According to DFT (PBEsol), rhombohedral Pd₂Fe₂Co₃ (R3m) has a calculated density of 9.849 g cm⁻³, a mean nearest-neighbour (NN) spacing of 2.487 Å, a length of lattice vector a of 2.604 Å, a length of lattice vector c of 43.19 Å and an average of the 12 shortest interatomic distances from the Pd site of 2.658 Å.

According to DFT (PBEsol), monoclinic Mn₃Fe₄Co (P2/m) has an average volume per atom of 10.7 Å3/atom.

According to HSE06 hybrid DFT, CuSnSb2 (I-42d) (-1.5% biaxial strain in the (001) plane) has an electronic density of states near the Fermi level (within about 0.2 eV) of 0.440 states/eV per atom.

At the WC level, hexagonal SrMn₂Al₉ (P6/mmm) shows a calculated energy band gap of 0.00 eV.

According to r2SCAN meta-GGA, tetragonal BaAl₄ (I4/mmm) (biaxially strained by +1.5% in the (001) plane, cell otherwise fixed) has a calculated energy band gap of 0.00 eV.

At the HSE03 level, cubic Co₃Ge (Fm-3m) shows a calculated energy band gap of 0.00 eV.

At the r2SCAN meta-GGA level, LaCoAs (I41md) (on the lattice of LaPtAs) shows a total magnetic moment per atom of 0.34 Bohr magnetons per atom.

According to DFT (PBEsol), cubic NbRuCu₄ (F-43m) has a bulk elastic modulus of 217 GPa.

According to r2SCAN meta-GGA, tetragonal Al₈P₂As₄BiSb (I-42m) has an average volume per atom of 24.0 Å3/atom.

At the r2SCAN meta-GGA level, tetragonal Au₂InSb (P4/mmm) shows an average volume per atom of 23.0 Å3/atom.

At the DFT (PBEsol) level, orthorhombic Ti₃CrCN (Amm2) (spiral order, spins rotating in 120° steps) shows a total magnetic moment per atom of 0.00 Bohr magnetons per atom.

At the r2SCAN+rVV10 level, monoclinic SnGeSeTe (Pm) ((001) plane strained biaxially by -1.5%) shows an average volume per atom of 27.3 Å3/atom.

According to HSE06 hybrid DFT, rhombohedral Sc₂Rh₄ZnAl (R-3m) has a heat of formation of -1.19 eV per atom.

According to AK13, cubic BeHg₃S₄ (P-43m) has a mean electronic dielectric constant ε∞ of 6.669, a directionally averaged long-wavelength refractive index of 2.582 and a birefringence (ne − no) of 0.000.

According to r2SCAN+D3(BJ), monoclinic Ta₃SBr₇ (Cm) (+1.5% [010] uniaxial strain) has an average volume per atom of 25.3 Å3/atom.

According to PET-MAD-S 1.6 (machine-learned potential), rhombohedral As₂Te₃ (R-3c) has an average volume per atom of 31.2 Å3/atom. Experiment gives As2Te3 (C2/m) a volume of 28.45 Å³/atom (diffraction).